r²SCAN gives ZrTaMoSi6 [P2, No. 3] an atomic volume of 14.7 A^3/atom.
HSE gives K2Na2MgZn3P4 [Fmm2, No. 42] an atomic volume of 21.9 A^3/atom.
r²SCAN gives ZnHfN2 [I-42d, No. 122] (+2.4% equibiaxial strain in (001)) an atomic volume of 13.7 A^3/atom.
r²SCAN predicts that beta-MnB has an atomic volume of 8.3 A^3/atom. Measurements on it find a volume of 8.58 Å³/atom (diffraction).
SCAN gives ScCu5 [F-43m, No. 216] an atomic volume of 13.0 A^3/atom.
GGA-PBEsol predicts that TiZr2Si2 [P4/mbm, No. 127] has an atomic volume of 17.2 A^3/atom.
GGA-PBEsol gives Pb2Sb2O4BrCl [Amm2] (+1.6% uniaxial strain along [001]) an atomic volume of 19.1 A^3/atom.
GGA-PBEsol gives PrInSe2 [Amm2, No. 38] an atomic volume of 24.5 A^3/atom.
PET-MAD-S 1.6 (machine-learned potential) predicts that LiBaAs [P-6m2] has an atomic volume of 27.3 A^3/atom.
GGA-PBEsol gives Sc6Sn2N [P-3m1] an atomic volume of 19.4 A^3/atom.
HSEsol gives Rb2WOCl5 [I4mm, No. 107] an atomic volume of 26.3 A^3/atom.
r²SCAN predicts that Ca2CuAuZn4Sn2 [Amm2, No. 38] has an atomic volume of 20.7 A^3/atom.
MS2 predicts that Ag3PS4 [P-43m] has an atomic volume of 21.8 A^3/atom. Experiment gives Ag3PS4 (Pmn21) a volume of 21.32 Å³/atom (diffraction).
BEEF-vdW predicts that MgSnZn2Te4 [I-4, No. 82] has an atomic volume of 35.4 A^3/atom.
MS-PBEl gives Sc2Te [P-3m1, No. 164] an atomic volume of 26.8 A^3/atom.
r²SCAN+D3(BJ) predicts that NaZnCl3 [Cmc21, No. 36] has an atomic volume of 24.1 A^3/atom.
GGA-PBEsol predicts that Ca3SbCl3 [Pm-3m, No. 221] has an atomic volume of 29.1 A^3/atom.
LDA gives SiC2N4 [Pn-3m, No. 224] an atomic volume of 20.8 A^3/atom.
MACE-MPA-0+D3(BJ) (machine-learned potential) gives Cd5HgSe4Te2 [P3m1, No. 156] (uniaxial strain ∥ [11-20]: +4.5%) an atomic volume of 31.4 A^3/atom.
MACE-MPA-0 (machine-learned potential) gives Ba2AuO2Cl [R-3m, No. 166] an atomic volume of 27.3 A^3/atom.
rVV10 predicts that Zr4Te3Se5 [Cm, No. 8] has an atomic volume of 28.3 A^3/atom.
LDA predicts that SrTlSCl [R3m, No. 160] has an atomic volume of 28.4 A^3/atom.
r²SCAN+rVV10 gives TiNbVW [F-43m, No. 216] (-0.75% equibiaxial strain in (001)) an atomic volume of 15.7 A^3/atom.
r²SCAN gives Fr2KYI6 [Fm-3m, No. 225] an atomic volume of 51.2 A^3/atom.
PET-OMat-S (machine-learned potential) gives BaSrZnGe [R3m, No. 160] an atomic volume of 35.8 A^3/atom.
HSE gives EuMg2Ag [Cmcm] an atomic volume of 26.7 A^3/atom.
GGA-PBEsol predicts that CuAsS [P-3m1, No. 164] (-1.6% equibiaxial strain in (10-10)) has an atomic volume of 18.5 A^3/atom. When unstrained CuAsS (Pnma) is measured, the volume is 19.37 Å³/atom (diffraction).
r²SCAN predicts that TaRu3Ga2 [P4/mmm, No. 123] has an atomic volume of 14.3 A^3/atom.
EAM (force field) predicts that Ta2FeCoPd4 [Cmmm, No. 65] (remark: doubtful: it relaxed to a cell whose proportions differ from the given one's by over 8%) has an atomic volume of 14.7 A^3/atom.
rVV10 predicts that NbSe2 [R-3m, No. 166] has an atomic volume of 23.1 A^3/atom. When NbSe2 (P-6m2) is measured, the volume is 22.24 Å³/atom (diffraction).
LAK predicts that LiZrPtGa [F-43m, No. 216] (+1.5% equibiaxial strain in (001)) has an atomic volume of 16.4 A^3/atom.
r²SCAN+D3(BJ) gives kesterite Cu2ZnSnSe4 [I-4, No. 82] an atomic volume of 22.7 A^3/atom. As measured, Cu2ZnSnSe4 (I-42m) has a volume of 22.93 Å³/atom (diffraction).